r²SCAN0 run on CuInTe2 (space group I-42d) finished: G_iso = 22.8 GPa, tensile modulus (isotropic) = 59.3 GPa, aggregate Poisson's ratio = 0.301, C11 = 68.6 GPa, C12 = 40.3 GPa, C13 = 40.2 GPa [lab value: Young's modulus 64 GPa (chalcopyrite, ultrasound), Poisson's ratio 0.313]
AM05 run on NaCl-type calcium telluride finished: G_iso = 24.5 GPa, tensile modulus (isotropic) = 60.4 GPa, aggregate Poisson's ratio = 0.235, C11 = 86.8 GPa, C12 = 13.6 GPa, C13 = 13.6 GPa
rev-vdW-DF2 run on tetragonal CeCu2Si2 (space group #139) finished: G_iso = 75.0 GPa, tensile modulus (isotropic) = 185 GPa, aggregate Poisson's ratio = 0.236, C11 = 212 GPa, C12 = 52.5 GPa, C13 = 83.6 GPa
B3LYP run on Ca3Al2Si3O12 garnet finished: G_iso = 104 GPa, tensile modulus (isotropic) = 257 GPa, aggregate Poisson's ratio = 0.235, C11 = 306 GPa, C12 = 89.7 GPa, C13 = 89.7 GPa [lab value: shear modulus 104 GPa (garnet), Poisson's ratio 0.24 (grossular, isotropic mean value for mineral), C11 322 GPa (295 K, Brillouin scattering), C12 91.2 GPa (grossular, garnet, single crystal, 298 K, 99 mol% grossular)]
PBEsol run on skutterudite cobalt triarsenide (space group #204) finished: G_iso = 91.7 GPa, tensile modulus (isotropic) = 223 GPa, aggregate Poisson's ratio = 0.215, C11 = 272 GPa, C12 = 58.9 GPa, C13 = 58.9 GPa
PBE+D3 run on β-magnesium silicide finished: G_iso = 49.5 GPa, tensile modulus (isotropic) = 116 GPa, aggregate Poisson's ratio = 0.172, C11 = 124 GPa, C12 = 26.0 GPa, C13 = 26.0 GPa [lab value: shear modulus 47.6 GPa (single crystal, isotropic average of measured single-crystal elastic constants), Young's modulus 120 GPa (antifluorite), Poisson's ratio 0.18, C11 121 GPa (300 K), C12 22 GPa (single crystal, 298 K, adiabatic)]
optB86b-vdW run on zinc-blende copper(I) chloride (space group #216) finished: G_iso = 7.44 GPa, tensile modulus (isotropic) = 21.4 GPa, aggregate Poisson's ratio = 0.436, C11 = 61.9 GPa, C12 = 52.3 GPa, C13 = 52.3 GPa [lab value: shear modulus 8.78 GPa (zincblende, Hill average from single-crystal stiffnesses, ultrasonic pulse), Young's modulus 24.8 GPa, Poisson's ratio 0.396 (zincblende, Hill average from single-crystal stiffnesses, ultrasonic pulse), C11 45.4 GPa (single crystal, 300 K), C12 36.3 GPa (single crystal, 300 K)]
LDA run on h-lutetium manganite (space group #185) finished: G_iso = 81.1 GPa, tensile modulus (isotropic) = 213 GPa, aggregate Poisson's ratio = 0.312, C11 = 252 GPa, C12 = 131 GPa, C13 = 144 GPa